DFT results

## monoclinic Dy₃Sc₂S₆ (dysprosium scandium sulfide) [C2/m], wavelength: 555, thickness: 200
PBEsol results
CIE a*: 17
CIELAB b*: -20
chroma C*: 26
solar absorptivity of a planar surface: 53 %
luminous transmittance in daylight (200 nm film): 10 %
width of the photon-energy range with indefinite permittivity: 0.00 eV

## monoclinic Th₂Mo₂C₃ (thorium molybdenum carbide) [C2/m]
PBEsol, quasi-harmonic to first order results
α_L (directional mean, 300 K, PBEsol): 4.6 ppm/°C
DFT-PBEsol average linear TEC in the range 300–1000 K: 5.5 ppm/°C
average Grüneisen parameter at 300 K (PBEsol): 1.08
α_V B_T (300 K, PBEsol): 2.34 MPa/K

## PdSb5 [P-3m1], no spin
r2SCAN results
atomic volume: 26.1 Å³/atom

## rhombohedral RbNaF₂ (rubidium sodium fluoride) [R-3m]
the Wannier-Mott model (on r2SCAN's masses and permittivity) results
excitonic binding energy E_B from the Mott–Wannier model: 1.399 eV
a_exc (Wannier-Mott): 2.5 Å

## tetragonal Tl-Pb-Bi compound Tl₃PbBi [I4mm]
r2SCAN+rVV10 results
atomic volume: 30.2 Å³/atom

## KFeSeS [C2]
r2SCAN results
volumetric mass density: 3.21 g/cm^3
signed distance to the hull of all other phases (positive above): 3 meV atom⁻¹
cohesive energy per atom: 3.73 eV per atom

## rhombohedral NaSbSe₂ [R-3m]
r2SCAN+rVV10 results
heat of formation: -0.73 eV per atom

## rhombohedral YNi₂ScO₆ (yttrium nickel scandium oxide) [R3]
r2SCAN+U results
heat of formation: -2.41 eV per atom

## rhombohedral Mg₂PI [R-3m]
r2SCAN results
heat of formation: -0.95 eV per atom

## WOCl3 [Immm]
r2SCAN results
atomic volume: 23.9 Å³/atom

## orthorhombic Nb₅N₇ (niobium nitride) [Immm]
r2SCAN results
width of the photon-energy range with indefinite permittivity: 0.27 eV
chroma C*: 13
color coordinate L*: 61
CIE a*: 1
CIELAB b*: -13
lowest of the three principal plasma energies: 1.28 eV

## tetragonal ZnAl₂Te₄ (zinc aluminum telluride) [I-4], carriers: electrons
HSE06 with spin-orbit coupling where it matters results
electron effective mass m*: 0.42 m₀

## tetragonal ThBiPo [I4/mmm]
PBEsol results
300 K nanowire resistivity for a square cross section 8 nm on a side: 40.1 μΩ cm

## cubic SbIO₆ [Pn-3]
r2SCAN+rVV10 results
heat of formation: -0.71 eV per atom

## tetragonal PrRuGe (praseodymium ruthenium germanide) [P4/nmm]
r2SCAN results
volumetric mass density: 8.09 g/cm^3
signed distance to the hull of all other phases (positive above): -33 meV atom⁻¹
electronic density of states at the Fermi level N(E_F): 0.75 per eV per atom

## orthorhombic Lu-Pt compound LuPt₂ [Imma]
r2SCAN results
heat of formation: -1.06 eV per atom

## tetragonal RbCu₄S₃ (rubidium copper sulfide) [P4/mmm]
r2SCAN results
electrical resistivity at 300 K: 86.8 μΩ cm

## hexagonal MoS₂ (molybdenum sulfide) [P6₃/mmc]
LDA results
static dielectric constant κ: 12.9
measured: static permittivity = 15.4 (2H, in the basal plane, infrared reflectivity)

## orthorhombic BiHg₂F₅ (bismuth mercury fluoride) [Pmc2₁]
an optimally tuned hybrid (PBE-based, with a spin-orbit correction) results
theoretical direct–fundamental bandgap difference (optimally tuned hybrid functional): 0.02 eV

## monoclinic Li₃AlF₆ (lithium aluminum fluoride) [C2]
PBEsol results
heat of formation: -3.20 eV per atom
measured: Li3AlF6 (C2/c): formation enthalpy = -3384 kJ/mol, or -3.507 eV/atom (298 K, NIST-JANAF thermochemical tables)

## cubic Os-Rh-Al compound OsRhAl₂ [Fm-3m]
PBEsol results
electrical resistivity at 300 K: 2.8 μΩ cm

## ilmenite-type AgSbO₃
r2SCAN+rVV10 results
heat of formation: -1.17 eV per atom

## triclinic TlTaBr₆Cl₂ [P-1]
r2SCAN+rVV10 results
volumetric mass density: 5.23 g/cm^3
signed distance to the hull of all other phases (positive above): 30 meV atom⁻¹
cohesive energy per atom: 3.20 eV per atom

## 2H-MoTe2 [P63/mmc]
optB86b-vdW results
magnetic moment per atom: 0.00 μ_B/atom

## monoclinic Li₃NiUO₅ (lithium nickel uranium oxide) [Cm]
r2SCAN results
theoretical electronic band gap: 1.22 eV

## monoclinic FeNiP₄ (iron nickel phosphide) [P2₁]
PBE results
magnetic moment per atom: 0.00 μ_B/atom

## rhombohedral LiTm₂PS₂ [R3m], temperature: 300
r2SCAN results
phonon thermal conductivity κ_ph in the direction where it is highest, from the Boltzmann equation with r2SCAN at 300 K: 9.35 W/mK
average LTC at 300 K excluding isotope scattering, from r2SCAN Boltzmann transport calculations: 7.25 W/mK
four-phonon contribution to the total scattering rate of heat-carrying phonons at 300 K (BTE, r2SCAN): 9 %
phonon mean free path at 50% cumulative lattice thermal conductivity at 300 K (BTE, r2SCAN): 61.9 nm

## Li2MoO4 [I-4]
r2SCAN results
heat of formation: -2.27 eV per atom
measured: Li2MoO4 (R-3): formation enthalpy = -1520 kJ/mol (298.15 K, National Bureau of Standards evaluation of thermochemical measurements)

## tetragonal YCo₂B₂C [I4/mmm]
anisotropic Eliashberg theory in PBEsol results
superconducting transition temperature from anisotropic Eliashberg theory: 0.1 K

## NaSr2MnH6 [Fm-3m]
HSE06 results
theoretical direct gap E_g^dir: 3.11 eV

## tetragonal BaIrN (barium iridium nitride) [P4/mmm]
r2SCAN+D3 results
atomic volume: 21.3 Å³/atom

## cubic Ho-In compound HoIn [Pm-3m]
r2SCAN results
atomic volume: 25.8 Å³/atom
measured: volume = 26.88 Å³/atom (diffraction)